PbBrI (space group F-43m), at 4 GPa / GGA-PBEsol / G_Hill: 6.78 GPa / E_Hill: 19.47 GPa / C11: 85.52 GPa / C12: 33.53 GPa / C44: 1.43 GPa
VSe2, sheet, on the lattice of NbSe2 / GGA-PBEsol (remark: doubtful) / density of electronic states g(E) within roughly 0.2 eV on either side of the Fermi level: 0.523 states/eV per atom / spin polarization near the Fermi level: 27.74 %
Zr₂HfO₆ (space group I4/mmm) / r²SCAN / mass density: 7.752 g/cm^3 / average distance from each atom to its closest neighbor: 2.193 angstrom / unit cell dimension a: 3.586 angstrom / lattice constant c: 15.22 angstrom / mean Hf-site bond distance (CN = 8): 2.187 angstrom
SnO₂ (space group P4₂/nmc) / HSE / calculated band gap: 2.10 eV; vs experiment: SnO2 (rutile, P42/mnm): band gap = 3.8 eV (powder, UV-vis-NIR diffuse reflectance)
LaZrC₄ (space group C2/m) / SevenNet-0 (machine-learned potential) (remark: doubtful: it relaxed to a cell whose proportions differ from the given one's by over 8%) / B0: 125 GPa
TiCrO₃ (space group R3c) / PET-OMat-S (machine-learned potential) / V/N: 11.0 Å^3/atom
L12 AuCu₃ (space group Pm-3m), at 4 GPa / GGA-PBE / density of electronic states g(E) within roughly 0.2 eV on either side of the Fermi level: 0.248 states/eV per atom
ordered Ge₀.₁Si₀.₉ (space group I-4m2) / PET-OMAD-S (machine-learned potential) / B0: 86 GPa
Na2LiOs2O6 (space group R-3) / AM05 / formation enthalpy: -1.33 eV/atom
TlMn₄SbO₉ (space group C2/m) / PBE+U / V/N: 14.0 Å^3/atom
CuCo₂AlO₄ (space group C2/m), under biaxial strain of -0.75% in the (001) plane / GGA-PBEsol / unit cell dimension a: 11.42 angstrom / lattice parameter b: 2.816 angstrom / lattice constant c: 4.917 angstrom / mass density: 5.774 g/cm^3 / average distance from each atom to its closest neighbor: 1.866 angstrom / shortest Al–neighbor distance in the first coordination shell: 1.851 angstrom
CrVS₄ (space group P-6m2), (0001)-plane biaxial strain: +1.5%, cell clamped out of plane / LDA (VWN) / density of electronic states g(E) within roughly 0.2 eV on either side of the Fermi level: 0.520 states/eV per atom / highest spin moment of any atom: 0.000 μB
ordered Hf₀.₂₅Zr₀.₇₅Se₂ (space group P-4m2), at 1 GPa / PBE0@PBE (remark: doubtful: the step to a band edge, which was taken from another method's bands, may not hold here) / calculated smallest valence-to-conduction band gap at the same k-point: 1.884 eV
ScYO₃ (space group R32) / GGA-PBE / V/N: 13.3 Å^3/atom
Cs2PtI6 (space group Fm-3m) / GGA-PBE / calculated band gap: 0.56 eV; vs experiment: band gap = 1.3 eV (powder, experimental gap)
wurtzite GaAs (space group P63mc) / DFT-LDA / formation enthalpy: -0.31 eV/atom; vs experiment: GaAs (F-43m): formation enthalpy = -71 kJ/mol
In2AlSb2As (space group P3m1), -1.2% biaxial strain in the (0001) plane / PET-MAD-S 1.6 (machine-learned potential) (remark: without LO-TO splitting) / highest optical phonon frequency at Γ: 349 1/cm
hexagonal Rb3Sb (space group P63/mmc) / revPBE+D3 / V/N: 51.8 Å^3/atom
Sn4Se3STe4, sheet, -1% biaxial strain in its plane / r²SCAN+D3(BJ) (remark: doubtful) / electron work function: 5.59 eV
ordered Si₀.₅Ge₀.₅ (space group Imm2) / GGA-PBEsol / B0: 81 GPa
Ru₃Ir (space group Pmm2) / r²SCAN / formation enthalpy: -0.05 eV/atom
GaSbTe₃ (space group Immm), at 4 GPa / GGA-PBE / unit cell dimension a: 4.207 angstrom / lattice parameter b: 6.020 angstrom / lattice constant c: 22.04 angstrom / mass density: 6.834 g/cm^3 / average distance from each atom to its closest neighbor: 2.956 angstrom / mean Ga-site bond distance (CN = 6): 2.975 angstrom
Fe2Co3 (space group I4/mmm) / GGA-PBE / density of electronic states g(E) within roughly 0.2 eV on either side of the Fermi level: 1.002 states/eV per atom / highest spin moment of any atom: 2.541 μB
ordered NbAs₀.₅P₀.₅ (space group Cc) / GGA-PBEsol / formation enthalpy: -0.92 eV/atom
Ta5NbN6 (space group P-6) / GGA-PBE / V/N: 11.5 Å^3/atom
GaB₂N₂P (space group P3m1), at 8 GPa / GLLB-SC (remark: doubtful) / effective mass of electrons: 0.33 mₑ
Ba₂LuCr₃O₈ (space group P4/mmm) / PBE+U / net spin moment: 0.00 μ_B/atom
CdI2-type PtSe₂, +1.5% shear deformation between [1-100] and [0001] / rev-vdW-DF2 (remark: without LO-TO splitting) / highest optical phonon frequency at Γ: 220 1/cm
Cr₂AgTe₄ (space group Fd-3m), (001)-plane biaxial strain: +1%, cell clamped out of plane / GGA-PBEsol / calculated band gap: 0.00 eV
PbBi5 (space group P-62m), at 6 GPa / PBE+D3 (remark: doubtful) / density of electronic states g(E) within roughly 0.2 eV on either side of the Fermi level: 0.516 states/eV per atom
MnBr₂, two-dimensional (2D) nanosheet / r²SCAN / highest spin moment of any atom: 4.525 μB
MnGa₄ (space group Im-3m), uniaxial strain ε = -3% along [110] / MS2 / net spin moment: 0.00 μ_B/atom